Calculated properties

We ran MACE-MPA-0 (machine-learned potential) on rhombohedral GaAg₂Ca₄ (R-3m) and found that its elastic modulus C44 is 16.85 GPa, its Poisson's ratio (Voigt–Reuss–Hill average) is 0.257, its vL (polycrystal) is 3.645 km/s, its polycrystalline transverse sound velocity is 2.085 km/s and its θD^el is 225.1 K. We ran MEAM (force field) on tetragonal CoFeMn₂ (I4/mmm) and found that its elastic modulus C44 is 74.51 GPa, its Poisson's ratio (Voigt–Reuss–Hill average) is 0.357, its vL (polycrystal) is 5.519 km/s, its polycrystalline transverse sound velocity is 2.606 km/s and its θD^el is 384.1 K. When tetragonal Zn₂AgY₃ (P4/mmm) is calculated with PET-OMAD-S (machine-learned potential), the elastic modulus C44 is 39.01 GPa, the Poisson's ratio (Voigt–Reuss–Hill average) is 0.303, the vL (polycrystal) is 3.992 km/s, the polycrystalline transverse sound velocity is 2.124 km/s and the θD^el is 251.3 K. We ran MACE-MPA-0 (machine-learned potential) on trigonal Zr₂C (dizirconium carbide) (P-3m1) and found that its elastic modulus C44 is 42.36 GPa, its Poisson's ratio (Voigt–Reuss–Hill average) is 0.278, its vL (polycrystal) is 5.547 km/s, its polycrystalline transverse sound velocity is 3.074 km/s and its θD^el is 394.4 K. When tetragonal Al₂Cr (I4₁/amd) is calculated with MACE-MPA-0 (machine-learned potential), the elastic modulus C44 is 84.11 GPa, the Poisson's ratio (Voigt–Reuss–Hill average) is 0.248, the vL (polycrystal) is 6.226 km/s, the polycrystalline transverse sound velocity is 3.603 km/s and the θD^el is 488.7 K. We ran PET-OMAD-S (machine-learned potential) on tetragonal PtVNb₆ (I4/mmm) and found that its elastic modulus C44 is 42.88 GPa, its Poisson's ratio (Voigt–Reuss–Hill average) is 0.374, its vL (polycrystal) is 4.834 km/s, its polycrystalline transverse sound velocity is 2.166 km/s and its θD^el is 284.7 K. We ran SevenNet-l3i5 (machine-learned potential) on MnFeNi6 (P4/mmm) and found that its elastic modulus C44 is 103.8 GPa and its Poisson's ratio (Voigt–Reuss–Hill average) is 0.317. We ran MACE-MPA-0 (machine-learned potential) on tetragonal CuScMg₂ (P4mm) and found that its elastic modulus C44 is 43.60 GPa and its Poisson's ratio (Voigt–Reuss–Hill average) is 0.242. We ran PET-OMat-S (machine-learned potential) on tetragonal Al₈RhY₂ (P4/mmm) and found that its elastic modulus C44 is 61.88 GPa and its Poisson's ratio (Voigt–Reuss–Hill average) is 0.214. When tetragonal Ga₅AgMg₄ (P4/mmm) is calculated with PET-MAD-S 1.6 (machine-learned potential), the elastic modulus C44 is 11.85 GPa, the Poisson's ratio (Voigt–Reuss–Hill average) is 0.356, the vL (polycrystal) is 4.053 km/s, the polycrystalline transverse sound velocity is 1.918 km/s and the θD^el is 244.6 K. When trigonal Zn₂LaSrSi₂ (P-3m1) is calculated with PET-OMat-S (machine-learned potential), the elastic modulus C44 is 39.12 GPa, the Poisson's ratio (Voigt–Reuss–Hill average) is 0.201, the vL (polycrystal) is 4.978 km/s, the polycrystalline transverse sound velocity is 3.046 km/s and the θD^el is 349.8 K. We ran rVV10 on NbCr (Pm-3m) and found that its elastic modulus C44 is 41.40 GPa, its Poisson's ratio (Voigt–Reuss–Hill average) is 0.364, its vL (polycrystal) is 5.990 km/s, its polycrystalline transverse sound velocity is 2.770 km/s and its θD^el is 375.7 K. When ZrTiFe2 (P4/mmm) is calculated with PET-OMat-S (machine-learned potential), the elastic modulus C44 is 58.15 GPa, the Poisson's ratio (Voigt–Reuss–Hill average) is 0.303, the vL (polycrystal) is 5.972 km/s, the polycrystalline transverse sound velocity is 3.176 km/s and the θD^el is 434.4 K. When tetragonal Zr₂SiGeO₈ (I-4m2) is calculated with DFT (PBEsol), the elastic modulus C44 is 91.31 GPa, the Poisson's ratio (Voigt–Reuss–Hill average) is 0.310, the vL (polycrystal) is 8.172 km/s, the polycrystalline transverse sound velocity is 4.285 km/s and the θD^el is 635.1 K. We ran SevenNet-0+D3(BJ) (machine-learned potential) on LiNbO3-type magnesium metatitanate and found that its elastic modulus C44 is 64.26 GPa, its Poisson's ratio (Voigt–Reuss–Hill average) is 0.309, its vL (polycrystal) is 8.161 km/s, its polycrystalline transverse sound velocity is 4.287 km/s and its θD^el is 656.3 K. Experiment gives MgTiO3 (R-3) a Debye temperature of 687 K (from elastic constants, from the density and sound velocities measured by Liebermann). Experiment gives MgTiO3 (ilmenite structure, R-3) a longitudinal speed of sound of 8.38 km/s (polycrystal) and a transverse speed of sound of 4.49 km/s (polycrystal). We ran MACE-MPA-0 (machine-learned potential) on VHfNbC3 (P3m1) and found that its elastic modulus C44 is 203.6 GPa, its Poisson's ratio (Voigt–Reuss–Hill average) is 0.247, its vL (polycrystal) is 7.609 km/s, its polycrystalline transverse sound velocity is 4.410 km/s and its θD^el is 655.8 K. We ran MACE-MPA-0 (machine-learned potential) on tetragonal Zn₃FeSc₄ (P4/mmm) and found that its elastic modulus C44 is 52.46 GPa, its Poisson's ratio (Voigt–Reuss–Hill average) is 0.258, its vL (polycrystal) is 5.024 km/s, its polycrystalline transverse sound velocity is 2.871 km/s and its θD^el is 364.0 K. When tetragonal Mo₄WTa₅ (P4/mmm) is calculated with SevenNet-l3i5 (machine-learned potential), the elastic modulus C44 is 57.26 GPa, the Poisson's ratio (Voigt–Reuss–Hill average) is 0.394, the vL (polycrystal) is 4.639 km/s, the polycrystalline transverse sound velocity is 1.940 km/s and the θD^el is 254.3 K. We ran PET-OMat-S (machine-learned potential) on rhombohedral AgPd₂Y₄ (R-3m) and found that its elastic modulus C44 is 25.40 GPa, its Poisson's ratio (Voigt–Reuss–Hill average) is 0.368, its vL (polycrystal) is 3.793 km/s, its polycrystalline transverse sound velocity is 1.734 km/s and its θD^el is 199.1 K. When tetragonal Ru₄Nb₃Ta (P4/mmm) is calculated with PET-OMAD-S (machine-learned potential), the elastic modulus C44 is 58.25 GPa, the Poisson's ratio (Voigt–Reuss–Hill average) is 0.370, the vL (polycrystal) is 5.253 km/s, the polycrystalline transverse sound velocity is 2.384 km/s and the θD^el is 320.7 K. We ran PET-OMat-S (machine-learned potential) on rhombohedral Ni₃PtCo (R3m) and found that its elastic modulus C44 is 77.75 GPa, its Poisson's ratio (Voigt–Reuss–Hill average) is 0.301, its vL (polycrystal) is 5.338 km/s, its polycrystalline transverse sound velocity is 2.849 km/s and its θD^el is 413.2 K. When rhombohedral Cu₂Ni₃Ru₂ (R3m) is calculated with MACE-MPA-0 (machine-learned potential), the elastic modulus C44 is 78.89 GPa, the Poisson's ratio (Voigt–Reuss–Hill average) is 0.295, the vL (polycrystal) is 5.720 km/s, the polycrystalline transverse sound velocity is 3.085 km/s and the θD^el is 444.1 K. We ran MACE-MPA-0 (machine-learned potential) on tetragonal NiPd₂CoMn₄ (I4/mmm) and found that its elastic modulus C44 is 104.0 GPa, its highest Γ-point phonon frequency of the simulation cell is 276.6 cm^-1, its Poisson's ratio (Voigt–Reuss–Hill average) is 0.334, its vL (polycrystal) is 5.437 km/s, its polycrystalline transverse sound velocity is 2.713 km/s and its θD^el is 377.6 K. When trigonal NiCo₅Fe₆ (P-3m1) is calculated with EAM (force field), the elastic modulus C44 is 56.47 GPa, the Poisson's ratio (Voigt–Reuss–Hill average) is 0.339, the vL (polycrystal) is 5.609 km/s, the polycrystalline transverse sound velocity is 2.766 km/s and the θD^el is 410.8 K. We ran PET-OMAD-S (machine-learned potential) on hexagonal In₆Ag₃Ba₂ (P-62m) and found that its elastic modulus C44 is 16.31 GPa, its Poisson's ratio (Voigt–Reuss–Hill average) is 0.336, its vL (polycrystal) is 3.046 km/s, its polycrystalline transverse sound velocity is 1.515 km/s and its θD^el is 168.9 K. When tetragonal Fe₄HfGe₂ (P4₂/mnm) is calculated with SevenNet-l3i5 (machine-learned potential), the elastic modulus C44 is 55.59 GPa, the Poisson's ratio (Voigt–Reuss–Hill average) is 0.385, the vL (polycrystal) is 4.481 km/s, the polycrystalline transverse sound velocity is 1.938 km/s and the θD^el is 275.9 K. When tetragonal MnCu₄Te₄ (I-42m) is calculated with PET-OMat-S (machine-learned potential), the elastic modulus C44 is 19.42 GPa, the Poisson's ratio (Voigt–Reuss–Hill average) is 0.358, the vL (polycrystal) is 3.378 km/s, the polycrystalline transverse sound velocity is 1.586 km/s and the θD^el is 185.1 K. We ran DFT (PBEsol) on tetragonal Ga₂Se₂Te (I4₁md) and found that its elastic modulus C44 is 17.78 GPa, its Poisson's ratio (Voigt–Reuss–Hill average) is 0.221, its vL (polycrystal) is 2.996 km/s, its polycrystalline transverse sound velocity is 1.794 km/s and its θD^el is 194.2 K. We ran PET-MAD-S 1.6 (machine-learned potential) on ScInTe2 (R-3m) and found that its elastic modulus C44 is 32.25 GPa, its Poisson's ratio (Voigt–Reuss–Hill average) is 0.214, its vL (polycrystal) is 3.460 km/s, its polycrystalline transverse sound velocity is 2.088 km/s and its θD^el is 220.4 K. We ran HSE06 hybrid DFT on LiNbO3-type zinc metastannate and found that its elastic modulus C44 is 79.14 GPa, its Poisson's ratio (Voigt–Reuss–Hill average) is 0.308, its vL (polycrystal) is 6.726 km/s, its polycrystalline transverse sound velocity is 3.541 km/s and its θD^el is 526.5 K. We ran HSE06+D3 on rhombohedral Na₂TeI₆ (R-3) and found that its elastic modulus C44 is 2.98 GPa and its Poisson's ratio (Voigt–Reuss–Hill average) is 0.251. We ran EAM (force field) on tetragonal Pd₂Pt₃Fe₅ (P4/mmm) and found that its elastic modulus C44 is 88.48 GPa, its Poisson's ratio (Voigt–Reuss–Hill average) is 0.364, its vL (polycrystal) is 4.446 km/s, its polycrystalline transverse sound velocity is 2.054 km/s and its θD^el is 292.8 K.